DFT results

According to r²SCAN, Ag2GeS3 [Cmc21] (+2.4% biaxial strain in the (100) plane, other dimensions held) has a theoretical band gap of 0.73 eV. In the lab, Ag2GeS3 (Cmc21) shows an optical gap of 2.04 eV (extrapolated as for an indirect gap, at an unstated temperature, by diffuse reflectance, on a polycrystalline sample).
At the DFT-LDA level, Ag2CdSSnTe3 [Cm] (Cm order with 50% unlike pairs) shows a theoretical band gap of 0.00 eV.
At the r²SCAN+D3(BJ) level, HfPtSe4 [P-1] shows a theoretical band gap of 0.62 eV.
At the HISS level, Cu3NiRu [Imm2] (+3.38% shear strain between [010] and [100]) shows a theoretical band gap of 0.00 eV.